First-principles data

When InAl<sub>2</sub>As<sub>2</sub>Bi [P3m1] is calculated with r2SCAN+SOC, the density of states within about 0.2 eV of the Fermi energy is 0.143 states/eV per atom. When In<sub>5</sub>AlP<sub>2</sub>As<sub>4</sub> [Cm] is calculated with GGA-PBE, the V/N is 27.4 Å³ per atom. We ran GGA-PBEsol on ordered W<sub>0.25</sub>Mo<sub>0.75</sub>N [P2/m] (+1% uniaxial strain along [010]) and found that its density of states within about 0.2 eV of the Fermi energy is 0.433 states/eV per atom, its strain energy is 1.387 meV atom⁻¹ and its uniaxial normal stress (compression negative) is 4.948 GPa. When LaHg<sub>2</sub> [P6/mmm] is calculated with GGA-PBEsol, the V/N is 25.3 Å³ per atom. Experimentally, it has a volume of 25.83 Å³/atom (diffraction). We ran rigid-ion Morse (force field) on TiZr2O6 [Immm] (at 6 GPa) (remark: without LO-TO splitting) and found that its top zone-centre optical mode is 884 cm^-1. We ran HSE03 on a two-dimensional crystal of TiSnS<sub>2</sub>Se<sub>2</sub> (remark: doubtful: this k-mesh is coarse for a metal) and found that its work function is 6.18 eV. We ran SevenNet-l3i5+D3(BJ) (machine-learned potential) on ordered GaTe<sub>0.5</sub>Se<sub>0.25</sub>S<sub>0.25</sub> [P3m1] and found that its frequency of the lowest Γ-point optical mode (negative values denote imaginary frequencies) is 15.82 cm^-1. We ran optB88-vdW on CaPdCoP2 [I-4m2] and found that its density of states within about 0.4 eV of the Fermi energy is 0.563 states/eV per atom and its highest spin moment of any atom is 1.004 Bohr magnetons. When FeB-type titanium monosilicide [Pnma] (+3% biaxial strain in the (001) plane) is calculated with GGA-PBEsol, the d<sub>max</sub> from Si to its first coordination shell is 2.758 Å and the out-of-plane strain normal to (001) is -1.467 %. We ran r2SCAN+rVV10 on ordered GaP<sub>0.25</sub>As<sub>0.75</sub> [Amm2] (-1.5% biaxial strain in the (001) plane) and found that its V/N is 21.5 Å³ per atom. When CdZnSSe [P3m1] (+1% biaxial strain in the (0001) plane) is calculated with GGA-PBE (remark: doubtful), the average electronic part of the relative permittivity is 6.717. When a two-dimensional crystal of ScSbSe<sub>3</sub> is calculated with GGA-PBEsol, the VBM depth below vacuum is 5.53 eV. When ordered Hf<sub>0.125</sub>Ti<sub>0.875</sub>Si<sub>0.875</sub>Ge<sub>0.125</sub> [Pm] (+4.5% biaxial strain in the (001) plane) is calculated with AM05, the density of states within about 0.4 eV of the Fermi energy is 0.475 states/eV per atom. We ran PET-OMat-S (machine-learned potential) on LiNi<sub>4</sub>Au<sub>2</sub>Cd [Pmmm] and found that its formation enthalpy is 0.09 eV atom⁻¹. When ordered CdS<sub>0.5</sub>Se<sub>0.5</sub> [Cm] is calculated with LDA (remark: doubtful: it includes the strain energy of another functional's geometry), the formation enthalpy is -0.58 eV atom⁻¹. When Ti<sub>3</sub>GeO<sub>8</sub> [Cmmm] is calculated with MACE-MPA-0+D3(BJ) (machine-learned potential), the formation enthalpy is -2.87 eV atom⁻¹. We ran GGA-PBE on Sm6Co2Sn [Immm] and found that its V/N is 26.8 Å³ per atom. When ScTaInC [P6<sub>3</sub>mc] (+0.8% biaxial strain in the (0001) plane) is calculated with GGA-PBEsol, the a is 3.232 Å, the length of lattice vector c is 14.55 Å, the calculated density is 8.900 g/cm3, the mean nearest-neighbour distance is 2.410 Å, the shortest C–neighbor distance in the first coordination shell is 2.170 Å and the d<sub>max</sub> from C to its first coordination shell is 2.262 Å. We ran r²SCAN on In<sub>5</sub>ScN<sub>6</sub> [P31m] (on the lattice of In5AlN6) and found that its effective mass of electrons is 0.17 m_e. When Na4Au2SbAs [Amm2] (+1.5% biaxial strain in the (100) plane, other dimensions held) is calculated with HSE06@PBE, the theoretical lowest direct bandgap is 0.761 eV. When ordered Zr<sub>0.5</sub>Ti<sub>0.5</sub>O<sub>2</sub> [Pmn2<sub>1</sub>] (+4.5% shear strain between [100] and [010]) is calculated with HSE06+D3(BJ), the theoretical E<sub>g</sub> is 4.98 eV. As measured, unstrained Zr0.5Ti0.5O2 (alloy, Pbcn) has a band gap of 3.65 eV (diffuse reflectance at room temperature). When ilmenite magnesium titanate is calculated with HSE, the theoretical lowest direct bandgap is 5.458 eV. As measured, it has a band gap of 3.7 eV (298 K). When AlGe2TaO6 [Fm-3m] (at 2.5 GPa) is calculated with PET-OMat-S (machine-learned potential), the V/N is 11.4 Å³ per atom. We ran AM05 on SnAl<sub>2</sub>HfO<sub>6</sub> [P4/mmm] (at 4 GPa) and found that its V/N is 9.8 Å³ per atom. When hafnia [Pbca] (+1.6% biaxial strain in the (001) plane) is calculated with HSE06@PBE, the theoretical lowest direct bandgap is 5.799 eV. Experiment gives unstrained HfO2 (phase not stated) a smallest direct gap of 5.9 eV. We ran GGA-PBEsol on cubic SrRuO3 [Pm-3m] and found that its density of states within about 0.2 eV of the Fermi energy is 0.567 states/eV per atom, its spin polarization around the Fermi energy is 7.15 % and its highest spin moment of any atom is 0.796 Bohr magnetons. When SrRuO3 (perovskite, Pnma) is measured, the ordered moment is 1.4 μB (for Ru, neutron diffraction). We ran GGA-PBE on Si2GeSn [P-4m2] (+1.2% biaxial strain in the (001) plane) and found that its V/N is 25.4 Å³ per atom. When beryllium silicon nitride [P-6m2] is calculated with PBE+D3(BJ), the V/N is 9.4 Å³ per atom. When BeSiN2 (Pna21) is measured, the volume is 8.36 Å³/atom (diffraction). We ran GGA-PBEsol on HfMoPt<sub>8</sub> [P-1] (-1.2% uniaxial strain along [001]) and found that its density of states within about 0.2 eV of the Fermi energy is 1.024 states/eV per atom, its strain energy is 2.081 meV atom⁻¹ and its uniaxial normal stress (compression negative) is -3.660 GPa. We ran MACE-MPA-0 (machine-learned potential) on ScTaReZn [F-43m] (remark: without LO-TO splitting) and found that its top zone-centre optical mode is 219 cm^-1. We ran r²SCAN on ordered Zr<sub>0.5</sub>Ti<sub>0.5</sub>N [R-3m] and found that its V/N is 10.8 Å³ per atom. When tiemannite (mercury selenide) (-2.4% biaxial strain in the (111) plane) is calculated with Stillinger-Weber (force field) (remark: without LO-TO splitting), the top zone-centre optical mode is 223 cm^-1. When unstrained HgSe (F-43m) is measured, the highest zone-centre phonon is 133 cm⁻¹ (90 K, Raman scattering).